{"compound": "cubic K2PtBr6", "space_group": "Fm-3m", "measured": "volume = 30.80 Å³/atom (diffraction)", "method": "r²SCAN", "V/N [Å³ per atom]": 31.0}